DFT results

compound	symmetry	theory	remark	formation energy per atom [eV/atom]	measured
trigonal N<sub>4</sub>Sc<sub>2</sub>Zr<sub>3</sub>	P-3m1	PET-OMAD-S (machine-learned potential)	-	-1.84	-
orthorhombic AlRuTa<sub>2</sub>	Immm	MACE-MPA-0 (machine-learned potential)	-	-0.33	-
3R-Ta2CS2	R-3m	vdW-DF3-opt2	-	-1.08	-
tetragonal AgGa<sub>4</sub>Ru<sub>2</sub>	I4/mmm	r2SCAN	-	-0.14	-
A15 Nb3Pt	Pm-3n	PET-OMAD-S (machine-learned potential)	-	-0.43	-
cubic BRu<sub>6</sub>Ti<sub>2</sub>	Fm-3m	HSE06	-	-0.41	-
tetragonal Al<sub>2</sub>CuPd	P4/mmm	MACE-MPA-0 (machine-learned potential)	-	-0.54	-
rhombohedral Br<sub>3</sub>CaLi	R3c	SevenNet-0 (machine-learned potential)	-	-1.94	-
tetragonal CMo<sub>2</sub>N<sub>2</sub>Zr	I4mm	PET-MAD-S 1.6 (machine-learned potential)	-	-0.68	-
cubic AgNiTi<sub>2</sub>	Fm-3m	RPA@r2SCAN	-	-0.01	-
trigonal As<sub>4</sub>Ga<sub>3</sub>In	P3m1	vdW-DF3-opt1	-	-0.25	-
tetragonal Li<sub>2</sub>NO<sub>4</sub>Tl	I-42m	LDA	doubtful: it includes the strain energy of another functional's geometry	-1.21	-
rhombohedral Al<sub>3</sub>As<sub>3</sub>In<sub>4</sub>Sb<sub>4</sub>	R3m	PBEsol	-	-0.14	-
monoclinic AsF<sub>8</sub>PTl<sub>2</sub>	C2	LDA	-	-2.14	-
chalcostibite CuSbS2	Pnma	LDA	doubtful: it includes the strain energy of another functional's geometry	-0.34	formation enthalpy = -126.9 kJ/mol (powder, 298 K, EMF with a Cu+ solid electrolyte)
monoclinic MoNbO<sub>8</sub>V	Cm	HSE06	-	-2.28	-